Calculated properties

compound; space group; system; method; remark; result; expt.
Ir2Si; Fm-3m; -; PET-OMAD-S (machine-learned potential); -; formation energy per atom -0.51 eV/atom; -
Co3TlInO8; Cm; -; PET-OMat-S (machine-learned potential); -; bulk modulus B 149 GPa; -
BeZn3Se4; I-42m; Ga substituting for Be, 1 in 4; r2SCAN; -; "theoretical largest eigenvalue gap in the neighborhood of the Fermi level 1.899 eV; theoretical energy gap between occupied and unoccupied states 0.000 eV"; -
Ga2S2Te; I41md; vanadium substitutional on Ga, 1 of 12 replaced; HSEsol; -; "theoretical energy gap between occupied and unoccupied states 1.978 eV; net μ_spin per cell 2 μB; maximum local spin moment 1.834 μB"; -
ScHf4Zn5; P4/mmm; W_Sc defect, 1 of 4 replaced; r2SCAN; -; density of states N(E) averaged over approximately E_F ± 0.4 eV 0.451 states/eV per atom; -
LaNi2SnP; P4/nmm; -; PBEsol; -; formation energy per atom -0.81 eV/atom; -
Ti6Pt7Al16; Fm-3m; Si_Al defect (13-fold site), 1 of 16 replaced; mBEEF; -; substitutional energy 1.37 eV; -
Ag2Al3 (10-11); R-3m; t_film = 7.6 Å; LDA; -; density of states N(E) averaged over approximately E_F ± 0.2 eV 0.345 states/eV per atom; -
In3PAs2; Pm; -; r2SCAN0; -; "theoretical largest eigenvalue gap in the neighborhood of the Fermi level 1.665 eV; theoretical energy gap between occupied and unoccupied states 1.665 eV"; In3PAs2 (alloy, F-43m): band gap 0.7 eV (0 K, transmission edge and photoluminescence)
Co2Si; Pnma; -; PBEsol; -; "density of states N(E) averaged over approximately E_F ± 0.4 eV 0.993 states/eV per atom; spin polarization near the Fermi level -3.83 %; maximum local spin moment 0.291 μB"; -
Pt3Ag4; R3; neutral Pt_Ag defect (site 1 of 2), supercell size: 28 atoms; r2SCAN+SOC; -; density of states N(E) averaged over approximately E_F ± 0.4 eV 0.613 states/eV per atom; -
Mg2Co3Ga; -; film with its surfaces parallel to the (10-10) planes, thickness ≈ 8 Å, indices referred to the ordered cell, Cu substituted for the outermost Co; PBEsol; -; "avg. NN distance r_NN 2.464 angstrom; out-of-plane distance between the outermost atoms 7.183 angstrom; nearest-neighbor distance between a substituted site and the rest of the film 2.425 angstrom"; -
Pd3Se4; R-3m; -; LDA; -; density of states N(E) averaged over approximately E_F ± 0.4 eV 0.404 states/eV per atom; -
Bi4S5Se; C2/m; -; PET-OMat-S+D3(BJ) (machine-learned potential); without LO-TO splitting; highest phonon wavenumber at q = 0 (without LO–TO splitting) 273 cm^-1; -
TiNiAl3; Cmcm; -; MVS; -; density of states N(E) averaged over approximately E_F ± 0.4 eV 0.600 states/eV per atom; -
KCd2Zn2As3; R-3m; -; HSE06; -; formation energy per atom -0.36 eV/atom; -